Simulation summary

compound & symmetry & system & experimental value & functional & remark & result \\
\hline
KNi$_2$Se$_2$ (100) & I4/mmm & 5.8 Å film & - & PBEsol & - & mean distance to the nearest neighbour 2.469 Å; distance between the film's outermost nuclei 4.357 Å; shortest distance between two atoms 2.211 Å \\
HfTi3O8 & Cm & neutral O vacancy (site 4 of 8), 36-atom cell & - & r2SCAN & - & calculated widest gap near the Fermi level 2.509 eV; calculated gap between filled and empty levels 0.097 eV \\
W3Mo2 & I4/mmm & - & - & PBEsol & - & calculated band gap 0.00 eV \\
Al & Fm-3m & (111) surface, 11.7 Å film & work function 4.25 eV (single crystal, (111) face, clean surface) & r2SCAN & - & work function 4.16 eV \\
Na$_2$TaNbO$_6$ & P4/m & - & - & PBEsol & - & volume 11.9 Å³/atom \\
NbMoS$_4$ & Pmmn & - & - & PBE+D3(BJ) & doubtful & density of states within about 0.4 eV of the Fermi level 0.448 states/eV per atom \\
W$_4$S$_3$O$_5$ & Cm & two-dimensional structure, 1 layer & - & PBE+D3(BJ) & - & cleavage energy 0.44 J/m2 \\
Co (111) & Fm-3m & 10.0 Å film & - & LDA & - & density of states within about 0.2 eV of the Fermi level 1.180 states/eV per atom; spin polarisation near the Fermi level -71.23 %; largest spin moment on one atom 1.684 μB \\
Y$_3$In$_2$N$_5$ & R-3m & - & - & HSE06 & - & calculated band gap 2.49 eV \\
hexagonal ZnTiO$_3$ (0001) & - & 9.4 Å film & - & SevenNet-l3i5 (machine-learned potential) & - & surface energy 0.46 J/m2 \\
Pb$_2$SSe (11-20) & R-3m & 6.5 Å film & - & PBE & - & work function 4.36 eV \\
MnNiTe$_2$ & R3m & two-dimensional structure, 4 layers & - & rev-vdW-DF2 & - & mean distance to the nearest neighbour 2.559 Å; height between the outermost atoms 24.45 Å; mean spacing of the layers 6.883 Å \\
3R-WS$_2$ & - & two-dimensional structure, 3 layers & - & rev-vdW-DF2 & doubtful & electron affinity 4.24 eV \\
SnSi$_7$C$_8$ & R3m & boron replacing carbon (site 7 of 8), 12.5% B & - & r2SCAN & - & lattice constant a 3.150 Å; lattice constant c 63.10 Å; mean distance from the doped site to its 4 nearest neighbours 2.018 Å; change in volume per atom 2.672 % \\
β-CoAl (110) & - & 14.1 Å film & - & PBE & - & surface energy 2.12 J/m2 \\
Al2SbP & P-4m2 & neutral P vacancy, 32-atom cell & - & PBE & doubtful & net spin moment of the cell 0.215 μB; largest spin moment on one atom 0.008 μB \\
polar orthorhombic HfO$_2$ (100) & Pca2$_1$ & 5.3 Å film & - & HSE06@PBE & - & ionization energy 8.51 eV \\
TaNbC$_2$ & P-6m2 & hafnium replacing niobium, 25% Hf & - & PBE & - & lattice constant a 3.076 Å; lattice constant c 5.756 Å; mean distance from the doped site to its 6 nearest neighbours 2.338 Å; change in volume per atom 1.686 % \\
Al$_4$PAs$_2$Sb (11-20) & R3m & 6.1 Å film & - & PBE & - & surface energy 0.67 J/m2 \\
WSeTe & P-3m1 & two-dimensional structure, 2 layers & - & rev-vdW-DF2 & - & electron affinity 3.52 eV \\
NbRu$_2$Al & Fm-3m & - & - & LDA & - & density of states within about 0.4 eV of the Fermi level 0.124 states/eV per atom \\
4H-ZnS (11-20) & - & 3.8 Å film & bulk ZnS (4H, P63mc): band gap 3.85 eV & HSE06@PBE & - & calculated band gap 4.12 eV \\
In$_2$GaAlAs$_4$ & P-42m & neutral indium vacancy defect, 32-atom cell & - & PBE & - & mean outward shift of the defect site's first shell of neighbours -0.279 Å; largest shift of a host atom 0.338 Å \\
antifluorite K$_2$Te (111) & - & 14.3 Å film & - & HSE06@PBE & - & electron affinity 1.29 eV \\
PtS2 & P-3m1 & sheet, 1 layer & - & HSE06 & - & ionization energy 7.10 eV \\
ZrVP (100) & Pnma & 13.1 Å film & - & revPBE & - & work function 4.12 eV \\
SiGe & P63/mmc & (0001) surface, 6.4 Å film, hydrogen-capped & - & PBEsol & - & ionization energy 4.74 eV \\
CaGaN (100) & P4/nmm & 3.5 Å film & - & PET-MAD-S 1.6 (machine-learned potential) & - & surface energy 0.99 J/m2 \\
NiAl & Pmmn & - & NiAl (Pm-3m): volume 11.96 Å³/atom (diffraction) & EAM (force field) & - & volume 12.2 Å³/atom \\
Sn2Si3Ge5 & Imm2 & - & - & r2SCAN & - & volume 24.0 Å³/atom \\
HfSiO$_4$ & Cmmm & - & - & PBEsol & - & calculated smallest direct gap 1.768 eV \\
BiIn$_3$O$_6$ & R3 & cerium replacing indium (site 1 of 3), 1 in 9 & - & PBEsol & - & lattice constant a 5.705 Å; lattice constant c 14.87 Å; mean distance from the doped site to its 6 nearest neighbours 2.303 Å; change in volume per atom 2.770 % \\